r2SCAN+rVV10 predicts that 2H-SnS2 (P-3m1, no. 164) has a cell volume per atom of 23 A^3/atom. PBE predicts that BaMnSb2 (I4/mmm) has a cell volume per atom of 31 A^3/atom. Measurements on it find a volume of 31.22 Å³/atom (diffraction). PBEsol predicts that monoclinic Ge2BiSbTe5 (Cm, no. 8) has a cell volume per atom of 30 A^3/atom. PBEsol gives tetragonal CdF2 (P4_2/mnm, no. 136) (-2.4% equibiaxial strain in (001)) a cell volume per atom of 15 A^3/atom. In experiments on unstrained CdF2 (Fm-3m), the volume is 13.03 Å³/atom (diffraction). PBEsol gives CdIn2Se4 (P-42m) (+1% biaxial strain in the (001) plane) a cell volume per atom of 29 A^3/atom. PBE+D4 predicts that PbCl2-type CaF2 has a cell volume per atom of 13 A^3/atom. In the lab, CaF2 (Fm-3m) shows a volume of 13.58 Å³/atom (diffraction). PBE gives orthorhombic ScPb2NbO6 (Pmm2, no. 25) (-1.5% equibiaxial strain in (010)) a cell volume per atom of 14 A^3/atom. rVV10 predicts that Si2GeSn (P3m1) (-4.5% biaxial strain in the (0001) plane) (remark: doubtful: it relaxed to a cell whose proportions differ from the given one's by over 8%) has a cell volume per atom of 25 A^3/atom. PBEsol predicts that SnSiO4 (Cmmm) has a cell volume per atom of 10 A^3/atom. r2SCAN predicts that LaTi2BiO6 (R32) (-0.8% biaxial strain in the (0001) plane) has a cell volume per atom of 12 A^3/atom. PBE predicts that monoclinic ordered Hf0.5Zr0.5O2 (Pc, no. 7) (-2% strain applied along the [010] axis) has a cell volume per atom of 11 A^3/atom. GFN1-xTB (tight binding) predicts that orthorhombic In4N3As (Amm2, no. 38) has a cell volume per atom of 19 A^3/atom. PET-MAD-S 1.6 (machine-learned potential) predicts that AlSc3O6 (R3) (-3% uniaxial strain along [0001]) has a cell volume per atom of 11 A^3/atom. r2SCAN predicts that monoclinic Sr2HfRuO6 (C2/m, no. 12) (+4.5% equibiaxial strain in (001)) has a cell volume per atom of 13 A^3/atom. rSCAN gives trigonal Ga2CS (P3m1, no. 156) (+3.6% equibiaxial strain in (10-10)) a cell volume per atom of 17 A^3/atom. PBEsol gives hexagonal Zr3Al3C5 (P6_3/mmc, no. 194) a cell volume per atom of 12 A^3/atom. r2SCAN+D3(BJ) gives hexagonal InPGe (P6_3/mmc, no. 194) a cell volume per atom of 22 A^3/atom. r2SCAN predicts that monoclinic ordered Si0.5Sn0.5 (Cm, no. 8) has a cell volume per atom of 27 A^3/atom. PET-OMat-S (machine-learned potential) gives Ti3Hf2W3Si8 (Pmm2) a cell volume per atom of 16 A^3/atom. PET-OMat-S (machine-learned potential) predicts that tetragonal AuBi3 (P4/mmm, no. 123) has a cell volume per atom of 33 A^3/atom. PET-OMAD-S (machine-learned potential) gives In2GaP2As (P3m1) a cell volume per atom of 25 A^3/atom. PBEsol gives rhombohedral Li2VNbO6 (R-3, no. 148) a cell volume per atom of 10 A^3/atom. PBE+D3(BJ) gives hexagonal ordered NbS0.5Se1.5 (P-6m2, no. 187) a cell volume per atom of 21 A^3/atom. PBEsol predicts that orthorhombic Mg2ZnO3 (Immm, no. 71) (-0.8% equibiaxial strain in (010)) has a cell volume per atom of 9 A^3/atom. r2SCAN+SOC predicts that YF3 (Pm-3m) has a cell volume per atom of 21 A^3/atom. Experimentally, YF3 (Pnma) has a volume of 11.96 Å³/atom (diffraction). PET-OMat-S (machine-learned potential) gives Fe3Co2 (Fmmm) (+2.25% biaxial strain in the (001) plane) a cell volume per atom of 12 A^3/atom. bond-order (force field) gives tetragonal ordered Cd0.5Zn0.5Te (P-4m2, no. 115) a cell volume per atom of 31 A^3/atom. PET-MAD-S 1.6 (machine-learned potential) gives monoclinic ZrWGe4 (P2, no. 3) (+1.5% equibiaxial strain in (001)) a cell volume per atom of 17 A^3/atom. SevenNet-l3i5 (machine-learned potential) gives cubic Zn3Ru2 (P4_132, no. 213) a cell volume per atom of 14 A^3/atom. PBEsol gives rhombohedral Sc2Pt8GaSb (R3m, no. 160) (under 6 GPa) a cell volume per atom of 17 A^3/atom. PBEsol predicts that LiNbO3-type ZnGeO3 has a cell volume per atom of 10 A^3/atom. PET-MAD-S 1.6 (machine-learned potential) predicts that HfZr3O8 (I-42m) (+0.75% biaxial strain in the (001) plane) has a cell volume per atom of 11 A^3/atom.